Calculated properties

crystal, symmetry, system, experiment, theory, remark, result
Rb2LiLuCl6, Fm-3m, -, -, PBEsol, -, computed widest DOS gap near the Fermi level EF 5.188 eV; computed gap between the highest occupied and lowest unoccupied levels 5.188 eV
In3GaAl2P6, Pm, "neutral Ga-on-Al antisite (site 1 of 2), 24-atom cell", -, HSE06, -, computed widest DOS gap near the Fermi level EF 2.192 eV; computed gap between the highest occupied and lowest unoccupied levels 2.192 eV
pyrochlore KNbO3, -, "Rb on the K site, 1 in 8", -, GW (G0W0 from HSE06), -, computed widest DOS gap near the Fermi level EF 4.505 eV; computed gap between the highest occupied and lowest unoccupied levels 4.505 eV
Y2C3N6, C2/m, "Sm substituting for Y, 1 in 6", -, RS-DDH, doubtful, computed widest DOS gap near the Fermi level EF 2.955 eV
Ca5P3H, "P63/mcm, no. 193", "neutral P vacancy, 36-atom cell", -, PBEsol, -, computed widest DOS gap near the Fermi level EF 0.723 eV; computed gap between the highest occupied and lowest unoccupied levels 0.000 eV
In2Al5Sb7, "I-4m2, no. 119", "Cd on the Al site (site 3 of 3), 1 in 10", -, optB88-vdW, -, computed widest DOS gap near the Fermi level EF 0.441 eV; computed gap between the highest occupied and lowest unoccupied levels 0.000 eV
K3MnH5, "I4/mcm, no. 140", -, -, LDA, not the ground state, computed widest DOS gap near the Fermi level EF 1.317 eV; computed gap between the highest occupied and lowest unoccupied levels 1.317 eV
CaScAuTe3, P21/m, "Mn substituting for Sc, 1 in 4", -, HSE06, "doubtful: the moment doesn't fit the electron count, so bands are partly filled on this k-mesh", computed widest DOS gap near the Fermi level EF 0.578 eV; computed gap between the highest occupied and lowest unoccupied levels 0.000 eV; total spin moment ms of the cell 4.75 μ_B; largest atomic spin magnetic moment 4.601 μ_B
Rb2KTlBr4, "P2/m, no. 10", -, -, TASK, -, computed widest DOS gap near the Fermi level EF 5.922 eV; computed gap between the highest occupied and lowest unoccupied levels 5.922 eV
ordered PbS0.5Se0.25Te0.25, "Pm, no. 6", -, -, rSCAN, -, computed widest DOS gap near the Fermi level EF 0.516 eV; computed gap between the highest occupied and lowest unoccupied levels 0.516 eV
Sr2MnZnO2S2, "Cm, no. 8", "neutral Zn vacancy, 32-atom cell", -, HSE06, -, computed widest DOS gap near the Fermi level EF 1.060 eV; computed gap between the highest occupied and lowest unoccupied levels 0.577 eV; total spin moment ms of the cell 0.000 μ_B; largest atomic spin magnetic moment 4.356 μ_B
ordered CuGa0.5Al0.5SSe, "C2, no. 5", "Hg on the Cu site (site 2 of 2), 1 in 10", -, r2SCAN, -, computed widest DOS gap near the Fermi level EF 0.974 eV; computed gap between the highest occupied and lowest unoccupied levels 0.000 eV
ScAg3As2O8, C2/m, "S substituting for O (site 1 of 3), 1 in 16", -, PBEsol, -, computed widest DOS gap near the Fermi level EF 0.604 eV; computed gap between the highest occupied and lowest unoccupied levels 0.604 eV
In4GaAl2P7, "Imm2, no. 44", "S on the P site (site 3 of 7), 1 in 14", -, HSE06, -, computed widest DOS gap near the Fermi level EF 1.706 eV; computed gap between the highest occupied and lowest unoccupied levels 0.000 eV
Po2Bi2Se, R-3m, "neutral Se-on-Bi antisite, 35-atom cell", -, HSE06+D3(BJ), -, computed widest DOS gap near the Fermi level EF 0.470 eV; computed gap between the highest occupied and lowest unoccupied levels 0.000 eV
NaAg3S2, "Fd-3m, no. 227", "neutral antisite Ag on the Na sublattice, 24-atom cell", -, evGW@r2SCAN, -, computed widest DOS gap near the Fermi level EF 0.942 eV; computed gap between the highest occupied and lowest unoccupied levels 0.942 eV
KNaPH, "P3m1, no. 156", "Ba on the K site, 1 in 18", -, M08-SO, -, computed widest DOS gap near the Fermi level EF 1.371 eV; largest atomic spin magnetic moment 0.006 μ_B
zinc-blende BeS, F-43m, "Sb substituting for Be, 1 in 16", undoped BeS (F-43m): band gap 5.5 eV, HSE06, -, computed widest DOS gap near the Fermi level EF 1.848 eV; computed gap between the highest occupied and lowest unoccupied levels 0.000 eV
stannite Cu2ZnGeS4, "I-42m, no. 121", "Ti on the Ge site, 1 in 4", "undoped Cu2ZnGeS4 (stannite, I-42m): band gap 2.25 eV (300 K, direct)", PBEsol, -, computed widest DOS gap near the Fermi level EF 0.584 eV; computed gap between the highest occupied and lowest unoccupied levels 0.584 eV
NaHf2N3, P-3m1, "O substituting for N (3-fold site), 8.33% O", -, HSE06, -, computed widest DOS gap near the Fermi level EF 2.440 eV; computed gap between the highest occupied and lowest unoccupied levels 0.000 eV
BeSb2, "C2/c, no. 15", -, -, r2SCAN0, -, computed widest DOS gap near the Fermi level EF 1.394 eV; computed gap between the highest occupied and lowest unoccupied levels 1.394 eV
SnSi7Ge8, Pmm2, "Al substituting for Si (site 4 of 5), 1 in 14", -, HSE06, -, computed widest DOS gap near the Fermi level EF 0.624 eV; computed gap between the highest occupied and lowest unoccupied levels 0.000 eV
Rb2GeAs2, "Ibam, no. 72", "neutral Rb self-interstitial, 30-atom cell", -, HSE06, -, computed widest DOS gap near the Fermi level EF 1.388 eV; computed gap between the highest occupied and lowest unoccupied levels 0.000 eV
Pb7S3Se3Te, "P1, no. 1", "neutral Se vacancy (site 2 of 3), 28-atom cell", -, HSE06, -, computed widest DOS gap near the Fermi level EF 0.802 eV; computed gap between the highest occupied and lowest unoccupied levels 0.802 eV
ordered Sc0.125Ga0.625Al0.25N, "Cm, no. 8", "Sn on the Ga site (site 5 of 5), 1 in 10", -, r2SCAN+rVV10, -, computed widest DOS gap near the Fermi level EF 2.361 eV; computed gap between the highest occupied and lowest unoccupied levels 0.000 eV
SiC, "P3m1, no. 156", "Na on the Si site (site 3 of 5), 1 in 35", undoped SiC (P63mc): band gap 3.33 eV (optical), HSE06, -, computed widest DOS gap near the Fermi level EF 1.174 eV; computed gap between the highest occupied and lowest unoccupied levels 1.174 eV; total spin moment ms of the cell 3 μ_B; largest atomic spin magnetic moment 0.398 μ_B
β-PbO2, P42/mnm, "Lu substituting for Pb, 25% Lu", "undoped PbO2 (β, P42/mnm): optical gap 1.7 eV", B3LYP, -, computed widest DOS gap near the Fermi level EF 0.535 eV; computed gap between the highest occupied and lowest unoccupied levels 0.000 eV; total spin moment ms of the cell 1 μ_B; largest atomic spin magnetic moment 0.224 μ_B
ferroelectric LiTaO3, R3c, -, "band gap 4.53 eV (powder, diffuse reflectance)", revM11, -, computed widest DOS gap near the Fermi level EF 11.06 eV; computed gap between the highest occupied and lowest unoccupied levels 11.06 eV
SnGe2Si3N8, Imm2, "O substituting for N (next to 2 Ge and 2 Si), 1 in 16", -, r2SCAN, -, computed widest DOS gap near the Fermi level EF 2.732 eV; computed gap between the highest occupied and lowest unoccupied levels 0.000 eV
SrTl2O2, "R-3m, no. 166", -, -, vdW-DF2, -, computed widest DOS gap near the Fermi level EF 1.786 eV; computed gap between the highest occupied and lowest unoccupied levels 1.786 eV
Sc6AlN7, C2/m, "neutral Sc vacancy (site 3 of 3), 42-atom cell", -, HSE06, -, computed widest DOS gap near the Fermi level EF 1.580 eV; computed gap between the highest occupied and lowest unoccupied levels 0.000 eV
ordered In0.2Ga0.6Al0.2P, "Imm2, no. 44", -, -, DSH, -, computed widest DOS gap near the Fermi level EF 2.261 eV; computed gap between the highest occupied and lowest unoccupied levels 2.261 eV